Simulation summary

When monoclinic MgHfSi₂O₇ (C2) (+1.2% equibiaxial strain in (010)) is calculated with GGA-PBE, the calculated band-gap energy is 4.87 eV.

When orthorhombic SiSe2 (Ibam) (+0.5% biaxial strain in the (100) plane) is calculated with rev-vdW-DF2, the calculated band-gap energy is 1.43 eV. In the lab, unstrained SiSe2 (phase not stated) shows a band gap of 2.4 eV.

When beta-germanium(IV) bromide (+4.5% equibiaxial strain in (001)) is calculated with DFT-LDA, the calculated band-gap energy is 2.71 eV.

We ran GW (G₀W₀@PBE) on La2GaAlO6 (P4/mmm) (at 7.5 GPa) and found that its calculated band-gap energy is 4.76 eV.

When monoclinic zinc cadmium indium selenide ZnCdIn₄Se₈ (C2) (-0.5% axial strain in the [001] direction) is calculated with GGA-PBEsol, the calculated band-gap energy is 0.83 eV.

We ran PW91 on CsLuSeTe (Pmm2) and found that its calculated band-gap energy is 1.56 eV.

We ran DFT-LDA on tetragonal NaZn₂Al₂ intermetallic (I4/mmm) ([001]–[110] shear strain: +1.2%) and found that its calculated band-gap energy is 0.00 eV.

When tetragonal ordered SnSe₀.₈Te₀.₂ (I-4m2) (using the Pb₅Se₄Te cell parameters) is calculated with GGA-PBEsol, the calculated band-gap energy is 0.00 eV. Experimentally, unstrained SnSe0.8Te0.2 (alloy, Pnma) has an optical gap of 0.6 eV (298 K, Te content approximately 20%, near solubility limit).

When tetragonal lead zirconate titanate 50/50 (Pb₂ZrTiO₆) (P4/mmm) (relaxed from Cmmm) is calculated with PBEsol0 (remark: doubtful: the step to a band edge, which was taken from another method's bands, may not hold here), the calculated band-gap energy is 4.17 eV.

We ran HSE06@PBE on monoclinic zirconium oxide (-1.5% biaxial (010) strain at constant perpendicular cell length) and found that its calculated band-gap energy is 5.56 eV. In the lab, unstrained ZrO2 (P21/c) shows a band gap of 5.5 eV.

We ran DFT-LDA on trigonal Al₃B₃N₄As₂ (P3m1) (pressure: 4.5 GPa) and found that its calculated band-gap energy is 0.00 eV.

When a sheet of Nb3I8 is calculated with DFT-LDA, the calculated band-gap energy is 0.00 eV.

We ran GGA-PBE on trigonal lanthanum lutetium oxide (LaLuO₃) (P3m1) (+0.75% axial strain in the [11-20] direction) and found that its calculated band-gap energy is 4.11 eV. When unstrained LaLuO3 (perovskite, Pnma) is measured, the optical gap is 5.6 eV.

When orthorhombic rubidium lithium tantalum oxide RbLiTa₂O₆ (Amm2) is calculated with HSE06@PBE, the calculated band-gap energy is 4.28 eV.

We ran HSE on CoAl2O4 (Fd-3m) (+2.4% biaxial strain in the (001) plane) and found that its calculated band-gap energy is 5.01 eV. Experimentally, CoAl2O4 (Fd-3m) has a band gap of 3.9 eV (powder, nanostructure, diffuse reflectance).

When a 2D sheet of Sn₃Ge₅S₄Se₄ is calculated with HSE, the calculated band-gap energy is 1.01 eV.

When orthorhombic AlB₃N₃P (Pmm2) (pressure: 3 GPa) is calculated with r²SCAN, the calculated band-gap energy is 1.48 eV.

When trigonal ordered MoSe₁.₅Te₀.₅ (P3m1) (+1.5% axial strain in the [0001] direction) is calculated with GW (G₀W₀@PBE), the calculated band-gap energy is 1.04 eV. Experiment gives MoSe1.5Te0.5 (alloy, P63/mmc) an optical gap of 1.42 eV (1 layer, photoluminescence peak).

When tetragonal lanthanum niobium carbide LaNbC₂ (P4/mmm) is calculated with GGA-PBEsol, the calculated band-gap energy is 0.00 eV.

We ran r²SCAN on monoclinic ordered Hf₀.₂₅Ti₀.₇₅O₂ (Cm) and found that its calculated band-gap energy is 3.27 eV.

We ran HSE06@PBE on a 2D sheet of tin zinc oxide Sn₃ZnO₄ (strained +4.5% along both in-plane axes) and found that its calculated band-gap energy is 3.30 eV.

We ran GGA-PBEsol on monoclinic Mg₅Hg intermetallic (P2/m) (using the Mg₅Zn cell parameters) and found that its calculated band-gap energy is 0.00 eV.

We ran GGA-PBEsol on rhombohedral AuNi₃ intermetallic (R-3m) (using the AuCu₃ cell parameters) and found that its calculated band-gap energy is 0.00 eV.

We ran GGA-PBEsol on Hf3SiNb2N6 (P-3m1) (+1.5% uniaxial strain along [11-20], other dimensions held) and found that its calculated band-gap energy is 0.00 eV.